Relaxed structures from a DFT study of Ir on Si's site in ZrSiO4 (I41/amd)

They can include metastable forms and reference structures, such as a clean host or a free molecule. Learned potentials proposed many of the starting structures, and made any amorphous part.

A periodic cell (IrO64Si15Zr16, charge -4, net moment 1 μB), relaxed in DD-RSH-CAM with forces of up to 0.21 eV/Å left:
96
Lattice="6.6226 -6.6226 5.988 6.6226 6.6226 5.988 -6.6226 -6.6226 5.988" pbc="T T T"
O -1.161 -1.664 2.691
O 1.274 -1.661 2.726
Si 0.04 -1.644 3.764
Zr 3.237 1.669 3.802
O 3.386 -2.831 4.182
O 3.349 -0.436 4.208
O 0.012 -2.861 4.838
O 0.05 -0.48 4.895
Zr 0.07 -4.947 5.269
Si 3.337 -1.647 5.271
O 2.128 -4.763 5.624
O 4.468 -5.072 5.697
O -4.476 -4.934 5.677
O -2.076 -4.94 5.696
O 4.598 1.667 5.73
O 2.2 1.658 5.791
O 2.122 -1.638 6.332
O 4.525 -1.654 6.358
Zr 6.642 -1.784 6.746
Zr 6.661 5.035 6.707
Si -3.293 -4.951 6.765
Zr 0.023 -1.641 6.756
Si 3.416 1.681 6.83
Si 3.292 -5.148 6.865
O 6.773 -6.293 6.991
O 6.545 -3.697 7.057
O 2.461 -6.519 7.197
O -0.104 -6.143 7.168
O 0.029 -3.741 7.201
O 6.659 0.433 7.198
O 6.663 2.861 7.187
O -3.307 -6.164 7.837
O 3.203 -3.791 7.845
O -3.29 -3.734 7.821
O 3.387 0.443 7.872
O 3.427 2.885 7.9
Zr 3.355 -8.053 8.185
O 4.303 -5.882 8.166
Si 6.658 1.65 8.25
Zr -3.271 -8.258 8.263
Si 0.013 -4.964 8.277
Zr 3.342 -1.699 8.252
O -1.186 -1.678 8.649
O 1.237 -8.275 8.664
O -1.184 -8.229 8.679
O 1.243 -1.683 8.66
O 7.855 -1.713 8.703
O 5.422 -1.635 8.709
Ir 6.057 -5.262 8.78
O -1.197 -4.956 9.344
O 1.225 -4.999 9.348
O 7.875 1.666 9.316
O 5.47 1.651 9.357
O 7.904 -4.894 9.53
Si 0.034 -8.261 9.738
Si 0.024 -1.686 9.72
Zr 3.497 -4.899 9.839
Si 6.641 -1.665 9.766
Zr 3.333 1.713 9.767
Zr 9.958 1.67 9.839
O 10.063 -2.866 10.129
O 3.335 -9.469 10.213
O 3.297 -7.035 10.194
O 3.372 -2.817 10.19
O 9.864 -0.475 10.191
O 3.333 -0.416 10.193
O 0.019 -0.468 10.739
O 0.028 -9.479 10.77
O 0.029 -7.067 10.821
O 0.034 -2.882 10.803
O 6.715 -0.428 10.822
O 6.575 -2.809 10.897
Si 9.923 -1.707 11.243
Si 3.326 -8.256 11.25
Zr 0.046 -4.985 11.255
Zr 6.73 -4.914 11.287
Si 3.365 -1.611 11.265
Zr -0.003 -11.598 11.408
O 2.141 -4.941 11.726
O 4.565 -4.942 11.733
O 8.71 -2.048 12.226
O 2.133 -8.262 12.342
O 4.54 -8.241 12.322
O 2.158 -1.674 12.329
O 4.566 -1.611 12.34
O 11.141 -1.61 12.304
Si 3.346 -4.952 12.795
Zr 6.713 -1.63 12.757
O 6.647 -6.182 13.238
O 6.61 -3.725 13.253
O 3.343 -6.174 13.851
O 3.354 -3.736 13.855
Zr 3.322 -8.281 14.249
Si 6.641 -4.955 14.302
O 7.881 -4.956 15.327
O 5.423 -4.969 15.364

A periodic cell (IrO64Si15Zr16, charge -1, net moment 2 μB), relaxed in DD-RSH-CAM with forces of up to 0.13 eV/Å left:
96
Lattice="6.6226 -6.6226 5.988 6.6226 6.6226 5.988 -6.6226 -6.6226 5.988" pbc="T T T"
O -1.182 -1.59 2.633
O 1.229 -1.627 2.691
Si 0 -1.641 3.739
Zr 3.293 1.63 3.808
O 3.325 -2.88 4.185
O 3.358 -0.465 4.159
O -0.007 -2.875 4.793
O -0.089 -0.485 4.869
Zr 0.001 -4.968 5.241
Si 3.309 -1.659 5.239
O 4.483 -5.056 5.611
O -4.482 -4.878 5.61
O -2.092 -4.961 5.686
O 2.093 -4.975 5.686
O 4.543 1.646 5.684
O 2.134 1.684 5.782
O 2.089 -1.642 6.294
O 4.502 -1.61 6.321
Si -3.326 -4.967 6.74
Si 3.327 -4.968 6.741
Zr -0.018 -1.676 6.717
Zr 6.597 -1.675 6.672
Zr 6.648 4.986 6.672
O 6.906 -6.237 6.828
O 6.341 -3.698 6.829
Si 3.362 1.667 6.793
O 0.004 -6.17 7.144
O -0.004 -3.765 7.144
O 6.615 0.445 7.166
O 6.632 2.866 7.166
O -3.34 -6.196 7.788
O 3.378 -6.15 7.847
O -3.377 -3.785 7.847
O 3.341 -3.739 7.788
O 3.381 2.886 7.85
O 3.353 0.453 7.857
Zr -3.311 -8.278 8.236
Zr 3.339 -8.251 8.233
Si 0 -4.967 8.231
Ir 6.623 -4.967 8.234
Zr 3.312 -1.657 8.234
Si 6.623 1.655 8.236
O -1.202 -8.238 8.61
O 1.231 -8.21 8.619
O -1.23 -1.725 8.618
O 1.202 -1.697 8.61
O 7.806 -1.723 8.621
O 5.394 -1.686 8.679
O -1.21 -4.976 9.301
O 1.211 -4.959 9.301
O 5.421 1.659 9.324
O 7.825 1.651 9.323
O 7.893 -5.25 9.639
O 5.353 -4.685 9.639
Si 0.012 -8.229 9.675
Si -0.011 -1.706 9.676
Si 6.623 -1.672 9.727
Zr 3.331 1.675 9.75
Zr 3.331 -4.942 9.794
Zr 9.915 1.636 9.752
O 3.337 -9.455 10.132
O 3.265 -2.847 10.147
O 9.909 -0.479 10.132
O 3.321 -7.05 10.172
O 9.925 -2.885 10.172
O 3.298 -0.433 10.173
O 0.03 -9.456 10.686
O -0.029 -0.479 10.686
O -0.008 -7.048 10.784
O 0.009 -2.887 10.784
O 6.629 -0.438 10.782
O 6.711 -2.827 10.857
Zr 0 -11.59 11.138
Si 3.303 -8.27 11.228
Zr 0 -4.968 11.228
Si 3.314 -1.653 11.228
Si 9.943 -1.665 11.228
Zr 6.624 -4.968 11.316
O 2.081 -4.959 11.671
O 4.489 -4.996 11.77
O 2.083 -8.288 12.284
O 4.489 -8.303 12.324
O 2.121 -1.703 12.31
O 4.534 -1.67 12.283
O 8.757 -1.631 12.323
O 11.163 -1.647 12.284
Zr 6.643 -1.637 12.706
Si 3.261 -4.979 12.78
O 6.619 -6.192 13.174
O 6.626 -3.743 13.173
O 3.243 -6.198 13.838
O 3.27 -3.766 13.846
Zr 3.284 -8.307 14.223
Si 6.623 -4.967 14.222
O 5.398 -4.971 15.27
O 7.848 -4.964 15.27

A periodic cell (IrO64Si15Zr16, charge +1, net moment 2 μB), relaxed in DD-RSH-CAM with forces of up to 0.11 eV/Å left:
96
Lattice="6.6226 -6.6226 5.988 6.6226 6.6226 5.988 -6.6226 -6.6226 5.988" pbc="T T T"
O -1.197 -1.604 2.654
O 1.198 -1.603 2.654
Si 0 -1.637 3.746
Zr 3.388 1.655 3.779
O 3.309 -2.854 4.159
O 3.323 -0.434 4.173
O 0 -2.864 4.801
O -0.001 -0.451 4.852
Zr 0.001 -4.968 5.24
Si 3.316 -1.651 5.24
O -4.517 -4.967 5.63
O 4.518 -4.969 5.629
O -2.103 -4.967 5.678
O 2.104 -4.968 5.678
O 2.13 1.656 5.728
O 4.547 1.655 5.676
O 2.114 -1.659 6.321
O 4.533 -1.645 6.307
Si -3.33 -4.968 6.734
Si 3.33 -4.968 6.734
Zr 0 -1.68 6.723
Zr 6.623 -1.579 6.701
Zr 6.623 4.891 6.702
Si 3.346 1.655 6.772
O 6.627 -6.188 6.909
O 6.618 -3.744 6.908
O 0 -6.171 7.142
O 0 -3.764 7.142
O 6.623 0.455 7.169
O 6.623 2.857 7.17
O -3.362 -6.166 7.825
O 3.364 -6.165 7.826
O -3.365 -3.77 7.826
O 3.364 -3.77 7.825
O 3.355 0.442 7.837
O 3.355 2.868 7.838
Zr -3.316 -8.273 8.234
Zr 3.317 -8.273 8.233
Si 0.001 -4.967 8.214
Ir 6.623 -4.965 8.234
Zr 3.317 -1.661 8.234
Si 6.623 1.655 8.253
O -1.213 -8.235 8.63
O 1.214 -8.235 8.63
O -1.213 -1.7 8.631
O 1.213 -1.699 8.631
O 5.425 -1.708 8.642
O 7.821 -1.708 8.641
O -1.201 -4.967 9.298
O 1.201 -4.967 9.298
O 5.419 1.655 9.326
O 7.827 1.655 9.326
O 5.401 -4.967 9.559
O 7.846 -4.977 9.559
Si 0 -8.244 9.695
Si 0 -1.69 9.696
Si 6.623 -1.675 9.733
Zr 3.335 1.655 9.745
Zr 9.91 1.655 9.746
Zr 3.236 -4.967 9.766
O 3.315 -9.476 10.147
O 3.314 -0.458 10.147
O 9.931 -0.459 10.147
O 3.301 -7.057 10.161
O 3.3 -2.877 10.161
O 9.945 -2.878 10.161
O 0.001 -9.46 10.739
O 0.001 -0.474 10.741
O 0 -7.043 10.792
O 0.001 -2.891 10.792
O 6.624 -2.863 10.837
O 6.623 -0.449 10.79
Zr 0 -11.589 11.075
Si 3.307 -8.274 11.228
Zr 0 -4.967 11.228
Si 3.307 -1.661 11.228
Si 9.939 -1.661 11.228
Zr 6.623 -4.968 11.381
O 2.077 -4.967 11.663
O 4.493 -4.967 11.715
O 2.09 -8.268 12.295
O 4.509 -8.282 12.309
O 2.09 -1.667 12.295
O 4.509 -1.654 12.309
O 8.737 -1.654 12.308
O 11.156 -1.667 12.295
Zr 6.624 -1.632 12.71
Si 3.277 -4.967 12.76
O 6.623 -6.187 13.174
O 6.623 -3.748 13.173
O 3.268 -6.18 13.825
O 3.268 -3.755 13.825
Zr 3.306 -8.284 14.222
Si 6.623 -4.967 14.222
O 5.403 -4.967 15.27
O 7.843 -4.967 15.27

A periodic cell (IrO64Si15Zr16, charge +2, net moment 3 μB), relaxed in DD-RSH-CAM with forces of up to 0.11 eV/Å left:
96
Lattice="6.6226 -6.6226 5.988 6.6226 6.6226 5.988 -6.6226 -6.6226 5.988" pbc="T T T"
O 0.446 0.415 0.992
O -1.193 -1.552 2.627
O 1.206 -1.672 2.657
Si -0.003 -1.636 3.732
Zr 3.319 1.656 3.722
O 3.353 -2.883 4.147
O 3.287 -0.449 4.15
O -0.014 -2.861 4.795
O -0.013 -0.427 4.817
Zr -0.009 -4.967 5.241
Si 3.308 -1.67 5.225
O -4.424 -4.967 5.544
O 2.404 -4.966 5.603
O 2.047 1.656 5.634
O 4.469 1.656 5.623
O -2.048 -4.967 5.674
O 2.094 -1.665 6.298
O 4.516 -1.686 6.309
O 4.97 -4.966 6.46
Si -3.288 -4.967 6.711
Zr -0.009 -1.665 6.722
Zr 6.626 -1.568 6.699
Si 3.26 1.656 6.708
Zr 6.626 4.88 6.699
Si 3.381 -4.967 6.875
O 7.07 -3.725 6.979
O 0.027 -6.163 7.122
O 0.027 -3.77 7.122
O 6.575 0.456 7.153
O 6.575 2.856 7.153
O -3.358 -6.162 7.801
O -3.358 -3.771 7.801
O 3.3 0.449 7.784
O 3.3 2.863 7.784
O 3.192 -6.183 7.905
O 3.192 -3.75 7.905
Ir 6.35 -4.966 8.058
Zr -3.32 -8.266 8.22
Zr 3.285 -8.276 8.234
Si -0.045 -4.966 8.204
Zr 3.285 -1.657 8.234
Si 6.59 1.656 8.231
O 1.189 -8.28 8.635
O -1.224 -8.241 8.628
O 5.43 -1.759 8.615
O -1.223 -1.692 8.628
O 1.189 -1.653 8.635
O 7.828 -1.639 8.645
O -1.273 -4.966 9.259
O 1.101 -4.966 9.339
O 7.651 -4.966 9.329
O 5.405 1.656 9.315
O 7.797 1.656 9.308
O 5.226 -4.969 9.434
Zr 9.85 1.656 9.618
Si -0.022 -8.269 9.705
Si -0.022 -1.664 9.705
Si 6.62 -1.675 9.72
Zr 3.349 1.656 9.676
Zr 3.115 -4.967 9.802
O 3.329 -9.484 10.122
O 9.91 -2.862 10.138
O 3.33 -0.449 10.122
O 9.976 -0.428 10.136
O 3.276 -7.067 10.171
O 3.276 -2.866 10.171
O -0.02 -9.483 10.77
O -0.031 -7.059 10.791
O -0.031 -2.874 10.791
O 6.609 -2.884 10.805
O -0.02 -0.45 10.77
O 6.609 -0.449 10.783
Zr 0.168 -11.589 11.095
Si 3.305 -8.287 11.219
Zr -0.085 -4.967 11.208
Si 3.305 -1.646 11.219
Si 9.93 -1.64 11.213
Zr 6.542 -4.967 11.329
O 2.007 -4.967 11.669
O 4.443 -4.966 11.675
O 2.09 -8.269 12.287
O 4.508 -8.298 12.301
O 2.09 -1.664 12.287
O 4.508 -1.635 12.301
O 8.717 -1.645 12.286
O 11.139 -1.624 12.297
Si 3.235 -4.967 12.72
Zr 6.613 -1.645 12.71
O 6.542 -6.172 13.163
O 6.542 -3.761 13.163
O 3.243 -6.174 13.789
O 3.243 -3.759 13.789
Zr 3.303 -8.289 14.208
Si 6.549 -4.966 14.234
O 7.816 -4.966 15.239
O 5.378 -4.966 15.373

A periodic cell (IrO64Si15Zr16, charge -2, net moment 1 μB), relaxed in HSE06 with forces of up to 0.13 eV/Å left:
96
Lattice="6.6226 -6.6226 5.988 6.6226 6.6226 5.988 -6.6226 -6.6226 5.988" pbc="T T T"
O 0.412 0.273 0.762
O -1.199 -1.657 2.648
O 1.252 -1.683 2.677
Si 0.019 -1.636 3.721
Zr 3.202 1.643 3.756
O 3.34 -2.887 4.185
O 3.334 -0.457 4.154
O 0.011 -2.874 4.792
O -0.028 -0.458 4.841
Zr 0.019 -4.968 5.238
Si 3.326 -1.659 5.239
O -4.445 -4.883 5.578
O -2.057 -4.97 5.685
O 2.122 -4.994 5.693
O 4.544 -5.01 5.65
O 4.539 1.643 5.672
O 2.111 1.657 5.741
O 4.529 -1.651 6.321
O 2.103 -1.645 6.298
Zr 6.664 4.946 6.636
Si -3.31 -4.968 6.729
Zr 6.629 -1.803 6.712
Zr 0.003 -1.667 6.704
Si 3.358 -4.961 6.755
Si 3.345 1.65 6.763
O 6.607 -3.755 6.945
O 0.009 -6.185 7.143
O 0.014 -3.768 7.139
O 6.623 0.397 7.173
O 6.639 2.834 7.161
O -3.348 -6.203 7.779
O 3.442 -6.17 7.839
O -3.341 -3.767 7.815
O 3.309 -3.733 7.803
O 3.352 0.433 7.836
O 3.358 2.875 7.827
Zr -3.312 -8.286 8.23
Zr 3.347 -8.271 8.233
Si -0.013 -4.976 8.236
Zr 3.329 -1.671 8.236
Si 6.638 1.618 8.231
Ir 6.317 -5.402 8.267
O -1.205 -8.252 8.621
O 1.243 -8.226 8.627
O -1.228 -1.765 8.596
O 1.219 -1.716 8.599
O 5.404 -1.708 8.689
O 7.847 -1.705 8.655
O -1.241 -4.987 9.289
O 1.208 -4.989 9.3
O 5.424 1.649 9.318
O 7.844 1.639 9.331
O 7.833 -5.001 9.501
Si 0.016 -8.254 9.69
O 5.28 -4.594 9.703
Si -0.007 -1.734 9.658
Si 6.641 -1.678 9.735
Zr 3.34 1.662 9.734
Zr 3.331 -4.941 9.83
Zr 9.947 1.637 9.76
O 3.346 -9.477 10.128
O 3.245 -2.847 10.146
O 3.323 -7.058 10.161
O 9.937 -2.883 10.163
O 9.953 -0.461 10.151
O 3.318 -0.429 10.168
O -0.052 -0.49 10.642
O 0.031 -9.497 10.695
O 0.002 -7.068 10.788
O 0.017 -2.924 10.769
O 6.638 -0.425 10.781
O 6.727 -2.814 10.888
Zr 0.059 -11.606 11.212
Si 3.321 -8.28 11.222
Zr -0.024 -5.018 11.232
Zr 6.606 -4.934 11.246
Si 3.332 -1.656 11.226
Si 9.954 -1.666 11.229
O 2.069 -4.976 11.68
O 4.497 -5.012 11.82
O 2.107 -8.29 12.291
O 4.526 -8.292 12.3
O 2.142 -1.751 12.305
O 4.556 -1.669 12.286
O 11.174 -1.676 12.291
O 8.76 -1.62 12.324
Zr 6.649 -1.647 12.713
Si 3.248 -4.99 12.799
O 6.625 -6.213 13.17
O 6.642 -3.744 13.176
O 3.23 -6.215 13.856
O 3.257 -3.768 13.862
Zr 3.296 -8.311 14.219
Si 6.626 -4.983 14.223
O 5.394 -4.975 15.273
O 7.865 -4.981 15.269

A periodic cell (IrO64Si15Zr16, charge -5), relaxed in HSE06 with forces of up to 0.33 eV/Å left:
96
Lattice="6.6226 -6.6226 5.988 6.6226 6.6226 5.988 -6.6226 -6.6226 5.988" pbc="T T T"
O 1.194 -1.745 2.622
O -1.536 -2.531 3.295
Si -0.164 -1.675 3.603
Zr 3.215 1.687 3.739
O 3.317 -2.826 4.104
O 3.33 -0.42 4.117
O 0.249 -2.841 4.847
O -0.069 -0.488 4.77
Zr 0.057 -4.898 5.205
Si 3.342 -1.627 5.19
O -4.442 -5.014 5.55
O 4.469 -4.82 5.463
O 2.127 -4.972 5.646
O -2.05 -4.876 5.642
O 4.557 1.682 5.637
O 2.128 1.669 5.724
O 2.16 -1.581 6.291
O 4.563 -1.632 6.251
Zr 0.043 -1.629 6.615
Zr 6.687 5.275 6.627
Si 3.406 -4.951 6.693
Si -3.305 -4.944 6.691
Zr 6.668 -1.752 6.666
Si 3.366 1.682 6.733
O 6.761 -3.681 6.969
O 0.012 -6.132 7.106
O 0.035 -3.709 7.137
O 6.662 0.434 7.117
O 6.605 2.87 7.105
Ir 6.359 -5.577 7.598
O -3.339 -3.714 7.747
O 3.359 -3.702 7.738
O -3.267 -6.162 7.76
O 3.27 -6.16 7.766
O 3.41 0.453 7.785
O 3.345 2.897 7.798
Zr -3.352 -8.238 8.198
Si 0.027 -4.932 8.207
Zr 3.363 -1.628 8.188
Si 6.638 1.659 8.177
Zr 3.563 -8.237 8.271
O 5.672 -7.283 8.321
O -1.205 -8.209 8.591
O 1.255 -8.174 8.555
O 5.447 -1.653 8.616
O -1.186 -1.629 8.577
O 1.267 -1.625 8.579
O 7.895 -1.632 8.653
O -1.195 -4.923 9.261
O 1.248 -4.918 9.263
O 5.46 1.53 9.296
O 7.87 1.686 9.257
O 5.34 -4.823 9.42
O 7.948 -4.941 9.459
Si 0.045 -8.183 9.634
Si 0.041 -1.634 9.639
Zr 3.424 -4.937 9.717
Si 6.661 -1.633 9.695
Zr 3.353 1.746 9.696
Zr 9.96 1.696 9.676
O 3.384 -7.058 10.141
O 3.319 -2.82 10.112
O 9.998 -2.834 10.099
O 3.378 -0.4 10.098
O 9.998 -0.415 10.117
O 2.918 -9.499 10.215
O 0.018 -9.404 10.68
O 0.042 -6.983 10.722
O 0.049 -2.837 10.706
O 0.041 -0.385 10.667
O 6.647 -2.815 10.79
O 6.671 -0.407 10.764
Zr 6.653 -4.96 11.036
Zr 0.025 -11.518 11.21
Si 3.284 -8.286 11.198
Zr 0.016 -4.908 11.196
Si 3.37 -1.604 11.178
Si 9.974 -1.636 11.192
O 2.11 -4.937 11.624
O 4.54 -4.943 11.684
O 4.529 -8.351 12.241
O 2.158 -1.584 12.25
O 8.742 -1.646 12.214
O 2.126 -8.139 12.321
O 11.189 -1.676 12.258
O 4.572 -1.626 12.253
Si 3.312 -4.941 12.704
Zr 6.693 -1.634 12.683
O 6.646 -6.181 13.064
O 6.658 -3.706 13.097
O 3.316 -6.161 13.774
O 3.3 -3.71 13.76
Si 6.662 -4.954 14.129
Zr 3.339 -8.263 14.181
O 7.907 -4.993 15.161
O 5.41 -4.947 15.159

A periodic cell (IrO64Si15Zr16, charge -2, net moment 1 μB), relaxed in DD-RSH-CAM:
96
Lattice="6.6226 -6.6226 5.988 6.6226 6.6226 5.988 -6.6226 -6.6226 5.988" pbc="T T T"
O 0.371 0.27 0.755
O -1.189 -1.643 2.648
O 1.245 -1.678 2.676
Si 0.02 -1.647 3.722
Zr 3.204 1.64 3.769
O 3.338 -2.88 4.184
O 3.332 -0.465 4.156
O 0.011 -2.872 4.793
O -0.028 -0.472 4.836
Zr 0.017 -4.971 5.239
Si 3.325 -1.661 5.238
O -4.438 -4.898 5.583
O -2.065 -4.971 5.688
O 2.126 -4.992 5.694
O 4.532 -5.007 5.653
O 4.538 1.643 5.678
O 2.127 1.659 5.751
O 4.521 -1.653 6.317
O 2.109 -1.649 6.296
Zr 6.667 4.946 6.619
Si -3.309 -4.97 6.733
Zr 6.628 -1.799 6.696
Zr 0.003 -1.666 6.703
Si 3.354 -4.96 6.756
Si 3.352 1.651 6.77
O 6.603 -3.74 6.913
O 0.012 -6.179 7.142
O 0.013 -3.776 7.138
O 6.623 0.413 7.174
O 6.638 2.832 7.162
O -3.347 -6.197 7.782
O 3.451 -6.16 7.841
O -3.343 -3.774 7.817
O 3.315 -3.739 7.803
O 3.356 0.439 7.84
O 3.364 2.869 7.833
Zr -3.313 -8.285 8.232
Zr 3.349 -8.271 8.233
Si -0.01 -4.976 8.233
Zr 3.33 -1.675 8.232
Si 6.637 1.624 8.233
Ir 6.312 -5.391 8.274
O -1.198 -8.248 8.615
O 1.236 -8.224 8.62
O -1.22 -1.764 8.591
O 1.214 -1.72 8.593
O 5.411 -1.706 8.688
O 7.841 -1.703 8.654
O -1.229 -4.987 9.287
O 1.2 -4.987 9.3
O 7.836 1.641 9.332
O 5.43 1.651 9.32
O 7.841 -5.014 9.526
Si 0.017 -8.248 9.681
O 5.275 -4.622 9.726
Si -0.005 -1.737 9.651
Si 6.641 -1.675 9.731
Zr 3.339 1.661 9.736
Zr 3.328 -4.94 9.844
Zr 9.948 1.636 9.763
O 3.345 -9.47 10.13
O 3.251 -2.842 10.149
O 3.322 -7.067 10.162
O 9.935 -2.877 10.164
O 9.953 -0.469 10.153
O 3.321 -0.438 10.167
O -0.045 -0.504 10.635
O 0.033 -9.483 10.682
O 0.004 -7.068 10.779
O 0.019 -2.919 10.762
O 6.638 -0.431 10.779
O 6.719 -2.805 10.883
Zr 0.058 -11.6 11.21
Si 3.321 -8.28 11.223
Zr -0.024 -5.017 11.23
Si 3.332 -1.656 11.226
Si 9.955 -1.667 11.228
Zr 6.612 -4.934 11.251
O 2.073 -4.975 11.687
O 4.483 -5.016 11.829
O 2.115 -8.291 12.29
O 4.52 -8.293 12.298
O 2.148 -1.74 12.303
O 4.548 -1.667 12.285
O 11.168 -1.678 12.289
O 8.767 -1.624 12.322
Zr 6.648 -1.647 12.712
Si 3.246 -4.992 12.806
O 6.628 -6.204 13.169
O 6.641 -3.752 13.174
O 3.227 -6.208 13.862
O 3.255 -3.776 13.866
Zr 3.295 -8.312 14.22
Si 6.627 -4.983 14.223
O 5.403 -4.974 15.272
O 7.858 -4.98 15.269

A periodic cell (IrO64Si15Zr16, charge -3), relaxed in DD-RSH-CAM with forces of up to 0.20 eV/Å left:
96
Lattice="6.6226 -6.6226 5.988 6.6226 6.6226 5.988 -6.6226 -6.6226 5.988" pbc="T T T"
O 1.147 -1.225 2.638
O -1.25 -1.687 2.671
Si -0.046 -1.562 3.72
Zr 3.314 1.669 3.808
O 3.206 -2.805 4.103
O 3.39 -0.433 4.176
O 0.07 -2.827 4.732
O -0.076 -0.441 4.869
Zr -0.014 -4.957 5.215
Si 3.323 -1.648 5.227
O -4.444 -4.948 5.563
O 4.402 -4.727 5.554
O 2.055 -4.978 5.68
O -2.083 -4.948 5.665
O 4.553 1.668 5.694
O 2.132 1.676 5.754
O 4.528 -1.713 6.301
O 2.115 -1.623 6.291
Zr 6.6 5.09 6.638
O 5.778 -6.358 6.652
Si -3.326 -4.98 6.737
Si 3.305 -4.941 6.726
Zr 6.64 -1.868 6.743
Zr 0.013 -1.641 6.708
Si 3.349 1.654 6.775
O 6.706 -3.882 7.066
O -0.004 -3.767 7.123
O -0.006 -6.184 7.151
O 6.623 0.406 7.164
O 6.652 2.865 7.167
O -3.137 -6.204 7.779
O 3.308 -6.184 7.764
O -3.302 -3.755 7.791
O 3.306 -3.745 7.809
O 3.369 0.422 7.822
Ir 7.148 -5.747 7.916
O 3.335 2.854 7.857
Zr 3.324 -8.269 8.219
Zr -3.282 -8.236 8.217
Si 0.016 -4.968 8.229
Zr 3.34 -1.685 8.228
Si 6.624 1.636 8.207
O -1.206 -8.288 8.646
O 1.211 -8.28 8.645
O 1.243 -1.758 8.572
O -1.183 -1.685 8.634
O 5.43 -1.719 8.652
O 7.852 -1.69 8.66
O -1.186 -4.953 9.304
O 1.218 -4.973 9.295
O 7.821 1.641 9.311
O 5.423 1.655 9.303
O 7.996 -4.973 9.518
O 5.329 -4.871 9.564
Si 0.005 -8.278 9.725
Si 0.063 -1.726 9.669
Si 6.637 -1.663 9.722
Zr 3.31 1.657 9.736
Zr 9.921 1.677 9.746
Zr 3.44 -4.967 9.777
O 3.319 -9.482 10.145
O 9.925 -2.843 10.122
O 3.341 -0.461 10.15
O 3.316 -7.082 10.158
O 3.294 -2.857 10.161
O 9.964 -0.439 10.189
O 0.216 -0.495 10.659
O -0.01 -9.497 10.768
O 0.006 -7.081 10.793
O 0.017 -2.897 10.77
O 6.659 -2.819 10.841
O 6.615 -0.429 10.771
Zr 6.59 -4.934 11.143
Si 3.315 -8.288 11.225
Zr 0.029 -4.994 11.228
Si 3.326 -1.66 11.231
Si 9.92 -1.673 11.226
Zr -0.015 -11.647 11.304
O 2.09 -4.983 11.68
O 4.51 -4.98 11.806
O 2.112 -8.301 12.301
O 4.522 -8.293 12.301
O 11.095 -1.839 12.293
O 2.151 -1.675 12.333
O 4.547 -1.68 12.292
O 8.706 -1.647 12.292
Zr 6.633 -1.665 12.721
Si 3.264 -4.978 12.782
O 6.644 -6.211 13.173
O 6.614 -3.749 13.157
O 3.25 -6.198 13.842
O 3.245 -3.752 13.84
Zr 3.321 -8.304 14.221
Si 6.623 -4.978 14.215
O 5.387 -4.995 15.258
O 7.853 -4.957 15.254

A periodic cell (IrO64Si15Zr16, charge -5), relaxed in DD-RSH-CAM with forces of up to 0.16 eV/Å left:
96
Lattice="6.6226 -6.6226 5.988 6.6226 6.6226 5.988 -6.6226 -6.6226 5.988" pbc="T T T"
O 1.192 -1.746 2.617
O -1.515 -2.513 3.278
Si -0.155 -1.666 3.598
Zr 3.222 1.687 3.752
O 3.319 -2.822 4.105
O 3.326 -0.429 4.119
O 0.235 -2.832 4.847
O -0.066 -0.492 4.767
Zr 0.048 -4.897 5.203
Si 3.339 -1.629 5.189
O 4.451 -4.835 5.475
O -4.441 -5.004 5.551
O 2.116 -4.96 5.648
O -2.061 -4.885 5.644
O 4.556 1.678 5.645
O 2.147 1.668 5.742
O 4.554 -1.632 6.247
O 2.164 -1.588 6.288
Zr 0.04 -1.631 6.611
Zr 6.693 5.275 6.614
Si -3.309 -4.943 6.692
Si 3.385 -4.943 6.692
Zr 6.661 -1.753 6.662
Si 3.377 1.681 6.744
O 6.742 -3.687 6.944
O 0.016 -6.121 7.107
O 0.028 -3.717 7.139
O 6.663 0.43 7.12
O 6.61 2.85 7.098
Ir 6.365 -5.574 7.602
O -3.335 -3.72 7.745
O 3.363 -3.706 7.736
O -3.277 -6.154 7.76
O 3.288 -6.147 7.762
O 3.411 0.458 7.793
O 3.362 2.888 7.808
Zr -3.349 -8.231 8.198
Si 0.028 -4.93 8.21
Zr 3.364 -1.627 8.186
Si 6.637 1.652 8.173
Zr 3.592 -8.236 8.272
O 5.691 -7.28 8.304
O -1.2 -8.206 8.588
O 1.243 -8.178 8.552
O 5.45 -1.655 8.617
O -1.18 -1.629 8.576
O 1.26 -1.631 8.578
O 7.886 -1.643 8.652
O -1.184 -4.927 9.265
O 1.246 -4.915 9.26
O 5.466 1.544 9.293
O 7.859 1.685 9.254
O 5.341 -4.844 9.442
O 7.962 -4.922 9.495
Si 0.043 -8.179 9.628
Si 0.041 -1.638 9.635
Zr 3.428 -4.936 9.722
Si 6.658 -1.633 9.693
Zr 3.349 1.739 9.701
Zr 9.951 1.692 9.683
O 3.387 -7.069 10.139
O 3.326 -2.814 10.113
O 10.003 -2.825 10.102
O 3.373 -0.411 10.1
O 9.99 -0.422 10.115
O 2.954 -9.497 10.217
O 0.017 -9.391 10.672
O 0.044 -6.99 10.719
O 0.048 -2.832 10.703
O 0.044 -0.395 10.661
O 6.636 -2.809 10.788
O 6.667 -0.413 10.758
Zr 6.66 -4.954 11.04
Zr 0.021 -11.517 11.201
Si 3.285 -8.286 11.199
Zr 0.016 -4.913 11.194
Si 3.372 -1.605 11.179
Si 9.97 -1.633 11.191
O 2.112 -4.939 11.627
O 4.526 -4.942 11.691
O 4.519 -8.337 12.244
O 2.166 -1.586 12.248
O 8.74 -1.647 12.202
O 2.129 -8.153 12.315
O 11.182 -1.664 12.253
O 4.563 -1.626 12.256
Si 3.306 -4.941 12.707
Zr 6.698 -1.629 12.679
O 6.645 -6.175 13.068
O 6.653 -3.711 13.098
O 3.309 -6.153 13.776
O 3.296 -3.718 13.764
Si 6.659 -4.952 14.128
Zr 3.336 -8.269 14.185
O 7.896 -4.983 15.161
O 5.413 -4.945 15.159
